First-principles data

V2WO8 (P1), P1 order with 75% unlike pairs by EV93 => mean electron effective mass 1.32 electron masses
BaCa3S4 (Cmmm) by BEEF-vdW => volume 26.2 Å³ per atom
In2CN2O2 (P-3m1) by SevenNet-l3i5 (machine-learned potential) => bulk modulus 108 GPa
RhCoNi2Al4 (Amm2) by hybrid DFT (HSE06) => computed band gap 0.00 eV
Rh3AgCu2Al2 (Pmmm) by hybrid DFT (HSE06) => volume 13.4 Å³ per atom
Ag2Sn (Cmcm) by DFT (PBEsol) => volume 19.1 Å³ per atom
Mg2IrZnO6 (R3), +4.5% shear strain between [11-20] and [0001] by DFT (PBEsol) => density of states within about 0.2 eV of the Fermi level 0.696 states/eV per atom, energy relative to the unstrained cell 3.048 meV/atom, shear stress 2.054 GPa
hafnium pentatelluride (Cmcm), -3% uniaxial strain along [100] by r2SCAN+D3(BJ) => volume 32.9 Å³ per atom [lab value: unstrained HfTe5 (Cmcm): volume = 32.95 Å³/atom (diffraction)]
Ni3Cu7 (Cm) by EAM (force field) => lowest optical phonon at the zone centre (negative if imaginary) 97.40 cm⁻¹
Fe4CoPd2Ni (I4/mmm), -1.2% biaxial strain in the (001) plane by DFT (PBEsol) => energy relative to the unstrained cell 3.061 meV/atom, mean in-plane stress, positive in tension -3.180 GPa
Os4Au5 (I4/mmm) by hybrid DFT (HSE06) => volume 15.9 Å³ per atom
LaAgIn5 (P4/mmm), -0.75% biaxial strain in the (001) plane by PET-MAD-S 1.6 (machine-learned potential) => energy relative to the unstrained cell 0.511 meV/atom, mean in-plane stress, positive in tension -0.421 GPa
Cs2LiAlH6 (Fm-3m), on the lattice of Rb2LiAlH6 by DFT (r2SCAN) => hole mass (harmonic mean over directions) 0.777 m_e, median energy of the optical transitions 7.860 eV
SrAg2SeTe (P3m1) by DFT (r2SCAN) => mean electron effective mass 0.14 electron masses
Lu2Ni4InSi3 (P-4m2), on the lattice of La2Ni4InSi3 by DFT (PBEsol) => reflectance at 589 nm 52.23 %, refractive index at 589 nm 2.341, extinction coefficient at 589 nm 2.905, refractive index at 193 nm 1.490, extinction coefficient at 193 nm 2.295
CaNi2O3 (Immm) by hybrid DFT (HSE06) => computed band gap 3.29 eV
YTa3O9 (Pnma), on the lattice of LaTa3O9 by DFT (r2SCAN) => mean distance to the nearest neighbour 2.004 Å, mean distance from the Y site to its 9 nearest neighbours 2.498 Å
NbMnNi2 (I4/mmm), on the lattice of MoMnNi2 by DFT (r2SCAN) => elastic constant C12 189.6 GPa, elastic constant C13 170.4 GPa, elastic constant C33 372.1 GPa, elastic constant C44 131.3 GPa, largest spin moment on one atom 2.836 μB, Poisson's ratio (Hill average) 0.317
Y3Te2S2 (C2/m) by DFT (r2SCAN) => density of states within about 0.2 eV of the Fermi level 0.356 states/eV per atom
V4InAlC2 (P-6m2), at 6 GPa by PBEsol+DMFT => computed band gap 0.00 eV
NaReF6 (Fm-3m) by SevenNet-0 (machine-learned potential) => shear modulus (Hill average) 9.19 GPa, Young's modulus (Hill average) 24.64 GPa, elastic constant C11 49.61 GPa, elastic constant C12 13.95 GPa, elastic constant C44 5.69 GPa, Poisson's ratio (Hill average) 0.341
Ti2CrRu (Fm-3m) by DFT (LDA) (remark: doubtful) => volume 13.4 Å³ per atom
TiNb3S4Se4 (P3m1) by HSE06+D3(BJ) => volume 19.5 Å³ per atom
VMnAl2 (P4/mmm), -3% biaxial strain in the (001) plane by DFT (r2SCAN) => net magnetic moment 0.82 μB per atom